InCuI2 [I4/mcm] by HSE => cell volume per atom 31.8 A^3/atom
Sn2RhLa [Cmcm] by r²SCAN => K0 87 GPa
ReNdB2O8 [P-1] by r2SCAN+rVV10 => G 24 GPa, Young's modulus 60 GPa
KEuW2O6 [Fm-3m] by r²SCAN => calculated band-gap energy 0.00 eV
Ca5As3 [I4/mcm] by GGA-PBE => net spin moment 0.12 μB/atom
calcium hexafluorozirconate (CaZrF6) [Cmme] by r²SCAN => ΔHf -4.13 eV atom⁻¹
perovskite sodium iron trifluoride by r²SCAN => ΔHf -2.62 eV atom⁻¹
Bi2KO3Cl [P6mm] by HSE => calculated direct band gap 4.83 eV
RbYSe2 [R-3m] by r²SCAN => crystal density 4.49 g/cm3, cohesive energy (E_coh) 4.52 eV atom⁻¹
BeSr2As2 [Ibam] by GGA-PBE => crystal density 4.38 g/cm3, energy above the convex hull of competing phases -61 meV/atom, cohesive energy (E_coh) 3.51 eV atom⁻¹
PdHgCs2F6 [Fm-3m] by r²SCAN => cell volume per atom 18.0 A^3/atom
Bi2PtK2 [Cmcm] by r2SCAN+rVV10 => Young's modulus 25 GPa
Ni6SiO8 [Fm-3m], double counting: following, kelvin: 600 by PBEsol+DMFT at 600 K => magnetic-ion PDOS normalized to the total DOS at the poorer DMFT gap edge (0 when the gap is absent or determined by a wide band) 0.0 %
In3Ni2 [P-3m1] by r²SCAN => ΔHf -0.22 eV atom⁻¹; vs expt.: formation enthalpy -104 kJ/mol (at 298 K)
chromium ditelluride (CrTe2) [Pa-3] by r²SCAN => cell volume per atom 25.1 A^3/atom
Lu2Ni2Sn [Immm] by r²SCAN => ΔHf -0.58 eV atom⁻¹
PdNaRbH2 [Cmcm] by r²SCAN => crystal density 3.75 g/cm3, energy above the convex hull of competing phases 35 meV/atom, cohesive energy (E_coh) 2.39 eV atom⁻¹
AlZr2Si [I41md] by r²SCAN => ΔHf -0.78 eV atom⁻¹
V2HfH5 [R3] by r²SCAN => ΔHf -0.31 eV atom⁻¹
RbBaTaSe4 [P21/m] by GGA-PBE => net spin moment 0.00 μB/atom
Mn4K2As3F [I-4m2] by r2SCAN+rVV10 => net spin moment 0.00 μB/atom
CdAgTlSe2 [Pnma] by r2SCAN+rVV10 => calculated band-gap energy 0.97 eV
K2IrBrF5 [Cmcm] by r²SCAN (remark: the magnetic order is undecided) => net spin moment 0.00 μB/atom
Ca2LaBiO6 [Pc] by GGA-PBE => calculated band-gap energy 2.19 eV